Compound, Space group, System, Functional, Bulk modulus K [GPa], measured
BAl2As2Sb, P3m1, -, PET-OMat-S (machine-learned potential), 66, -
La3Al, Pm-3m, -, PET-OMat-S (machine-learned potential), 36, -
Ba4ZrSnO8, C2/m, -, rigid-ion Morse (force field), 106, -
CsSnI2Br, Imma, C2/m order, PBE, 16, -
GeHf2N4, R3m, -, SevenNet-0 (machine-learned potential), 196, -
Be3ZnO4, Amm2, -, PBE, 167, -
Al7As4Sb3, R3m, -, MACE-MPA-0+D3(BJ) (machine-learned potential), 73, -
palladium, -, -, vdW-DF-cx, 197, bulk modulus 184 GPa (fcc)
ScGaN2, P4/mmm, -, PBEsol, 210, -
Ga2Al2GeO8, C2/m, -, MACE-MPA-0+D3(BJ) (machine-learned potential), 154, -
InB5N6, Cm, -, PET-MAD-S 1.6 (machine-learned potential), 248, -
Mg2ScGa3O8, Cm, -, MACE-MPA-0+D3(BJ) (machine-learned potential), 162, -
GaAlAsSb, R3m, -, LDA, 62, -
ScOH, Fddd, on the lattice of InOH, PBE, 76, -
cubic double perovskite Ba2BiTaO6, -, -, PBEsol, 139, -
CuInSSe, Pmm2, -, MACE-MPA-0 (machine-learned potential), 58, -
B1 lanthanum monoselenide, -, -, PBE, 69, bulk modulus 74 GPa
Fe4Co3Ni, Im-3m, -, EAM (force field), 173, -
GaNbC2, P63mc, -, PBE, 152, -
K2VNbO6, P4/mmm, -, PET-OMat-S (machine-learned potential), 166, -
NaInF4, R-3m, -, PBE, 58, -
AgCuIn, P3m1, -, MACE-MPA-0 (machine-learned potential), 70, -
TaP, P-6m2, on the lattice of MoP, PBE, 293, unstrained TaP (I41md): bulk modulus 225 GPa (synchrotron XRD in a diamond anvil cell)
BiSbSTe2, R3m, -, PET-OMat-S+D3(BJ) (machine-learned potential), 39, -